First-principles data

1. orthorhombic SnSi3 (Pmmn, No. 59): DFT (PBEsol) theoretical minimum direct band gap 0.307 eV
2. cubic Sc3NbO (Pm-3m, No. 221): MACE-MPA-0 (machine-learned potential) longitudinal sound speed in the polycrystalline material 5.755 km/s, polycrystalline shear wave velocity 2.902 km/s, elastic-constant Debye temperature TD 372.5 K
3. tetragonal Ti8Mo2NiPt (I4/mmm, No. 139), -0.75% biaxial strain in the (100) plane: r2SCAN meta-GGA density of states within about 0.4 eV of the Fermi energy 1.248 states/eV per atom, strain-induced change in total energy 1.174 meV atom⁻¹, mean in-plane stress (negative in compression) -1.486 GPa
4. monoclinic Ca3Cd6BiSb2 (C2/m, No. 12): r2SCAN meta-GGA atomic volume 25.6 Å^3/atom
5. orthorhombic ScMoN3 (Ama2, No. 40), +4.5% biaxial strain in the (100) plane, other dimensions held: HSE06 hybrid DFT (remark: without LO-TO splitting) maximum zone-center phonon frequency (no LO-TO splitting) 926 1/cm
6. trigonal SrBeSbH (P3m1, No. 156): LAK theoretical minimum direct band gap 2.372 eV
7. rhombohedral ZnSiN2 (zinc silicon nitride) (R3m, No. 160): r2SCAN+D3(BJ) electron band mass 0.26 m_e
8. trigonal SrLaPt2As2 (P-3m1, No. 164): DFT-LDA density of states within about 0.2 eV of the Fermi energy 0.326 states/eV per atom
9. Mg3ZnO4 (Pm-3m), -1.5% uniaxial strain along [111]: WC strain-induced change in total energy 2.023 meV atom⁻¹, σ (uniaxial, tension positive) -4.646 GPa
10. monoclinic Na2Al2STeSe2 (C2, No. 5): DFT (PBEsol) lowest Γ-point phonon frequency excluding acoustic modes (imaginary reported as negative) 52.01 1/cm, average high-frequency dielectric constant 5.035, isotropically averaged refractive index n(λ → ∞) 2.244
11. hexagonal W3Ta2C5 (P-6m2, No. 187): r2SCAN meta-GGA calculated density 14.95 g cm⁻³, mean nearest-neighbour (NN) spacing 2.206 Å, unit-cell parameter a 2.958 Å, lattice constant c 14.26 Å, average Ta-site bond length (6 nearest neighbors) 2.266 Å
12. tetragonal TiSi (titanium monosilicide) (P4/mmm, No. 123): HSE06 hybrid DFT (remark: doubtful) density of states within about 0.2 eV of the Fermi energy 0.358 states/eV per atom
13. tetragonal Rh2PdAuNi4Ge4 (I4mm, No. 107): HSE06 hybrid DFT theoretical bandgap 0.00 eV
14. tetragonal TiGaAl2 (I4/mmm, No. 139): r2SCAN meta-GGA room-temperature resistivity 9.9 uOhm cm
15. monoclinic LuTaO4 (lutetium orthotantalate) (C2/m, No. 12): DFT (PBEsol) (remark: doubtful: two programs disagree under PBEsol) mh* (harmonic average over directions) 5.651 m_e
16. tetragonal In2TeS4 (I4/m, No. 87): EV93 electron band mass 0.37 m_e
17. monoclinic Cu2SiSTeSe (P2_1, No. 4): r2SCAN meta-GGA calculated density 5.164 g cm⁻³, mean nearest-neighbour (NN) spacing 2.289 Å, unit-cell parameter a 6.727 Å, lattice parameter b 6.373 Å, lattice constant c 6.749 Å, angle between the a and c axes of the conventional cell 118.9 °
18. PbO2 (Pnnm), at 1.5 GPa: DFT (PBEsol) (remark: doubtful: the cell may not be fully relaxed; without LO-TO splitting) maximum zone-center phonon frequency (no LO-TO splitting) 627 1/cm; vs measured: PbO2 (P42/mnm) at ambient pressure: highest zone-centre phonon 653 cm⁻¹ (Raman)
19. cubic Cs3NaSe (Pm-3m, No. 221): DFT (PBEsol) lowest Γ-point phonon frequency excluding acoustic modes (imaginary reported as negative) 20.90 1/cm, extraordinary minus ordinary refractive index 0.000
20. Al5P3Sb2 (R3m): DFT (PBEsol) polycrystalline shear modulus in the Voigt-Reuss-Hill approximation 37.04 GPa, VRH-averaged elastic modulus E 94.33 GPa, C11 124.6 GPa, C12 43.25 GPa, C13 37.45 GPa
21. tetragonal BaLaV2O5 (P4/mmm, No. 123): HSE06 hybrid DFT density of states within about 0.2 eV of the Fermi energy 0.077 states/eV per atom, spin polarisation near the Fermi level 57.00 %, maximum local spin moment 1.730 μ_B
22. WFe2Ni (I4/mmm): r2SCAN meta-GGA ΔHf 0.18 eV/atom
23. monoclinic In4Al2AsPSb4 (C2, No. 5): WC atomic volume 30.4 Å^3/atom
24. Hf2SnPtSe8 (P3m1): rVV10 lowest Γ-point phonon frequency excluding acoustic modes (imaginary reported as negative) 14.71 1/cm